orthorhombic AgInS₂ by hybrid DFT (HSE06) -> theoretical smallest direct band-gap energy Eg,dir 1.61 eV, theoretical SOC-corrected band gap 1.60 eV; vs measured: band gap = 1.98 eV (300 K, polarized electroreflectance), band gap = 1.96 eV (orthorhombic, single crystal)
CdSiN₂ [I4̄2d] by hybrid DFT (HSE06) -> theoretical smallest direct band-gap energy Eg,dir 3.63 eV
Sc3IrO6 [R-3] by hybrid DFT (HSE06) -> theoretical smallest direct band-gap energy Eg,dir 3.88 eV, theoretical SOC-corrected band gap 3.70 eV, ρ 6.03 g cm⁻³, energy above the convex hull of competing phases 33 meV per atom
Tl₂MoO₄ [C2] by hybrid DFT (HSE06) -> theoretical smallest direct band-gap energy Eg,dir 4.30 eV